First-principles data

* Si2COS [#9]: GGA-PBEsol mean electronic dielectric constant ε∞ 5.321, mean long-wavelength refractive index 2.307
* ZrTiO4 [I-4m2]: GGA-PBEsol mean electronic dielectric constant ε∞ 5.606
* In3GaO6 [#146]: GGA-PBE (remark: doubtful) mean electronic dielectric constant ε∞ 5.148, mean long-wavelength refractive index 2.269
* NaBiTi2O6 [R3]: GGA-PBEsol mean electronic dielectric constant ε∞ 6.741, mean long-wavelength refractive index 2.596, birefringence n∥ − n⊥ relative to the optic axis -0.210; vs experimental value: NaBiTi2O6 (alloy, R3c): refractive index 2.321 (film, transmission fringes)
* Na3SbSe2S2 [#42]: GGA-PBE mean electronic dielectric constant ε∞ 5.211, mean long-wavelength refractive index 2.283
* KO3Cl phase II: r²SCAN mean electronic dielectric constant ε∞ 2.370, mean long-wavelength refractive index 1.539, birefringence n∥ − n⊥ relative to the optic axis -0.118; vs experimental value: KO3Cl (P21/m): size of the birefringence 0.115 (at 589 nm); KO3Cl (monoclinic, P21/m): refractive index 1.409 (at 589 nm, lower of two listed indices)
* Cd3F2Cl4 [#139]: r²SCAN mean electronic dielectric constant ε∞ 2.656
* alpha-NaH2N [Fddd]: r²SCAN mean electronic dielectric constant ε∞ 2.405, mean long-wavelength refractive index 1.551
* Sc3CuS3Te2 [#189]: GGA-PBE (remark: doubtful) mean electronic dielectric constant ε∞ 6.435, mean long-wavelength refractive index 2.537
* Y2Sc3Al3N8 [#25]: r²SCAN (remark: doubtful) mean electronic dielectric constant ε∞ 7.820, mean long-wavelength refractive index 2.796
* H2CdO2 [P-3m1]: PBE+D3(BJ) mean electronic dielectric constant ε∞ 3.530, mean long-wavelength refractive index 1.879; vs experimental value: refractive index 1.802 (at 589 nm, in the basal plane)
* Na2TaNbO6 [#225]: GGA-PBE mean electronic dielectric constant ε∞ 5.663, mean long-wavelength refractive index 2.380, birefringence n∥ − n⊥ relative to the optic axis 0.000